DFT results

According to RS-DDH, AlBN₂ [Pm] has a computed min. direct gap of 5.098 eV.

At the DFT-HSE06 level, F₅KZr [Immm] (-0.5% biaxial strain in the (001) plane) shows a computed min. direct gap of 8.319 eV.

According to evGW@r2SCAN, ordered In₀.₆Ga₀.₄P₀.₄Sb₀.₆ [C2] (+1.6% biaxial strain in the (010) plane) has a computed min. direct gap of 0.730 eV.

According to r2SCANh, ordered Sc₀.₅Al₀.₅N [R3̄m] (-2.4% uniaxial strain along [11-20]) has a computed min. direct gap of 3.704 eV.

At the optB88-vdW level, YNbO4 [P2/c] (+2.4% uniaxial strain along [100], other dimensions held) shows a computed min. direct gap of 3.785 eV. Measurements on unstrained YNbO4 (monoclinic fergusonite, C2/c) find a band gap of 4.56 eV (powder, 300 K, diffuse reflectance).

At the DFT-PBEsol level, PbS₂ [Pnnm] shows a computed min. direct gap of 0.788 eV.

According to DD-r2SCANH, ordered Mg₀.₁₂₅Zn₀.₈₇₅O [P3m1] (+1.5% biaxial strain in the (0001) plane) has a computed min. direct gap of 3.799 eV.

At the B3PW91 level, ordered CdS₀.₅Te₀.₅ [Pmn2₁] (at 1.5 GPa) shows a computed min. direct gap of 1.590 eV.

According to HISS, ordered CuIn₀.₅Ga₀.₅S₂ [I4̄] has a computed min. direct gap of 2.213 eV.

According to DFT-HSE06, AgAuCa₂Se₂Te₄Y₂ [Amm2] has a computed min. direct gap of 1.580 eV and a m_h* (harmonic average over directions) of 0.411 m₀.

According to DFT-PBEsol, In₂N₃Sc [P3m1] (+1% biaxial strain in the (0001) plane) has a computed min. direct gap of 0.719 eV.

At the MVS level, AgAlMg₂Te₄ [I4̄2m] shows a computed min. direct gap of 3.065 eV.

At the PBE0-1/3 level, CuInTe₂ [Pmn2₁] shows a computed min. direct gap of 1.430 eV. Experimentally, CuInTe2 (I-42d) has a band gap of 1.0 eV.

At the DFT (LDA) level, Cd₃Mg₃Se₂Te₄ [P3m1] (-0.5% biaxial strain in the (0001) plane) (remark: doubtful: the cell may not be fully relaxed) shows a computed min. direct gap of 0.778 eV.

According to DFT-HSE06, Al₃AsP₂ [P3m1] has a computed min. direct gap of 3.288 eV.

At the DFT-HSE06 level, ordered Ga₀.₇₅Al₀.₂₅N [R3m] (+0.8% uniaxial strain along [11-20]) shows a computed min. direct gap of 3.395 eV, an energy relative to the unstrained structure of 0.674 meV/atom and a tension-positive uniaxial stress of 2.419 GPa. Measurements on Ga0.75Al0.25N (alloy, P63mc) find a band gap of 3.95 eV (film, 106 nm, 300 K, spectroscopic ellipsometry).

According to DFT-HSE06, Cs₂HgSe₄Sn [I4̄] has a computed min. direct gap of 1.766 eV.

According to GLLB-SC, AgCl₆Cs₂Rh [P3̄m1] (-1% biaxial strain in the (10-10) plane) has a computed min. direct gap of 2.780 eV.

At the GW (G₀W₀@r2SCAN) level, AsAuPb [R3m] shows a computed min. direct gap of 0.804 eV.

According to HLE17, BCT-OZn (+1.6% uniaxial strain along [001]) has a computed min. direct gap of 2.515 eV. In the lab, unstrained OZn (wurtzite, P63mc) shows a band gap of 3.2 eV.

According to M05, Ba2ZnO2Cl2 [C2/m] has a computed min. direct gap of 6.952 eV.

At the DFT-HSE06 level, ordered Sc₀.₅In₀.₅YN₂ [C2/m] shows a computed min. direct gap of 2.421 eV.

According to rev-vdW-DF2, GaIn₂N₄Y [P3m1] has a computed min. direct gap of 0.626 eV.

At the revM06 level, Br₄InNa₂Tl [P2/m] shows a computed min. direct gap of 4.860 eV.